When Al5P3Sb2 [R3m] (-4.5% biaxial strain in the (10-10) plane, other dimensions held) is calculated with HSE06 (remark: doubtful: the gap is so narrow that the bands may be crossed or inverted), the theoretical smallest direct gap is 0.971 eV.

We ran HSE06 on SnZn2SiAs4 [I-42m, no. 121] (0.5 GPa) and found that its theoretical smallest direct gap is 0.771 eV.

We ran PBEsol on CdLuAlSe3Te [P1] and found that its theoretical smallest direct gap is 1.804 eV.

When HfZrTiSe6 [P312] (at 0.5 GPa) is calculated with HSE06+D3(BJ), the theoretical smallest direct gap is 1.162 eV.

When PbHf3O8 [Immm, no. 71] (-3% biaxial strain parallel to (001), zero out-of-plane strain) is calculated with HSE06, the theoretical smallest direct gap is 3.599 eV.

When Cs2KRbCa4Sb4 [I4mm] (-0.5% uniaxial strain along [100]) is calculated with LDA, the theoretical smallest direct gap is 1.432 eV.

We ran PBEsol on barium aluminum tantalate (Ba2AlTaO6) [Fm-3m, no. 225] and found that its theoretical smallest direct gap is 3.654 eV.

When Cs2ZnCl2Br2 [I4/mmm] is calculated with LDA, the theoretical smallest direct gap is 3.021 eV.

When PTO (PbTiO3) [P21/m, no. 11] ((100) plane strained biaxially by +1.5%) is calculated with HSE06, the theoretical smallest direct gap is 4.220 eV, the energy relative to the unstrained cell is 1.955 meV/atom and the mean in-plane stress, positive in tension is 1.375 GPa.

When MgCN2 [I-42d] is calculated with HSE06, the theoretical smallest direct gap is 5.697 eV.

We ran HSE06 on SnK4GeSe2Te2 [Pm, no. 6] and found that its theoretical smallest direct gap is 1.762 eV.

In experiments on ZnMgO2 (alloy, P63mc), the band gap is 4.5 eV (film). When ZnMgO2 [I41/amd, no. 141] (-0.8% uniaxial strain parallel to [001]) is calculated with HSE06, the theoretical smallest direct gap is 4.905 eV.

When CdZnMg2Se4 [Cm, no. 8] ((010) plane strained biaxially by +3%) is calculated with SOGGA, the theoretical smallest direct gap is 1.200 eV.

When PtSrAs2O8 [C2/m, no. 12] is calculated with TPSSh, the theoretical smallest direct gap is 2.883 eV.

When BiNaRbKF6 [F-43m, no. 216] is calculated with HSE06, the theoretical smallest direct gap is 6.367 eV.

When K3P [P63/mmc] is calculated with r2SCAN50, the theoretical smallest direct gap is 2.736 eV.

When Al2In2PAs3 [P3m1, no. 156] ((10-10) plane strained biaxially by -1.2%) is calculated with DD-RSH-CAM, the theoretical smallest direct gap is 1.713 eV.

Experimentally, N2 (Pa-3) has an optical gap of 8.5 eV (film, 6 K, VUV absorption). We ran HSE06+D3 on alpha-nitrogen [Pa-3, no. 205] (3 GPa) and found that its theoretical smallest direct gap is 9.072 eV.

We ran HSE06 on GeSi7 [P-4m2, no. 115] ((001) plane strained biaxially by +1.5%) and found that its theoretical smallest direct gap is 1.030 eV.

When double perovskite AlLiK2H6 (+1.6% biaxial strain parallel to (001), zero out-of-plane strain) is calculated with WC, the theoretical smallest direct gap is 2.785 eV.

We ran HSE06 on In2AgPS2 [I-4m2, no. 119] and found that its theoretical smallest direct gap is 1.211 eV.

When PtO2 [P63mc] (+1% biaxial strain in the (0001) plane) is calculated with HSE06+D3(BJ), the theoretical smallest direct gap is 3.565 eV.

Experimentally, unstrained AlSb (F-43m) has a smallest direct gap of 2.3 eV (300 K). When wurtzite aluminum antimonide [P63mc, no. 186] (+1.5% biaxial strain parallel to (0001), zero out-of-plane strain) is calculated with r2SCAN, the theoretical smallest direct gap is 1.184 eV.

When CuYSeTe [R-3m, no. 166] is calculated with HSE06, the theoretical smallest direct gap is 2.475 eV.

In experiments on unstrained ZnS (zinc-blende, F-43m), the band gap is 3.67 eV (298 K, direct, optical absorption). When zinc sulphide (ZnS) [P63mc, no. 186] (+3% biaxial strain parallel to (0001), zero out-of-plane strain) is calculated with r2SCAN+D3(BJ), the theoretical smallest direct gap is 2.418 eV.

In the lab, unstrained BaMoO4 (scheelite, I41/a) shows an optical gap of 4.5 eV (powder, ball-milled 5 h at 500 rpm, crystallite size 24 nm, UV-Vis absorption). We ran HSE06 on scheelite-type barium molybdate [I41/a, no. 88] (+1.5% biaxial strain parallel to (001), zero out-of-plane strain) and found that its theoretical smallest direct gap is 5.563 eV.

When MgSbO2F [P21/m, no. 11] is calculated with rVV10, the theoretical smallest direct gap is 3.638 eV.

When Zn4HgS5 [I-4, no. 82] ((001) plane strained biaxially by -0.8%) is calculated with HSE06, the theoretical smallest direct gap is 2.574 eV.

We ran HSEsol on In3CuP2Se2 [P-4m2, no. 115] and found that its theoretical smallest direct gap is 0.780 eV.

We ran TPSSh on GeSi2 [I41/amd, no. 141] (1.5 GPa) and found that its theoretical smallest direct gap is 0.999 eV.

When PtRb2Se2 [Immm, no. 71] is calculated with DD-RSH-CAM, the theoretical smallest direct gap is 3.354 eV.

When InTlCs2Br4 [P2/m, no. 10] is calculated with HSE06, the theoretical smallest direct gap is 3.574 eV.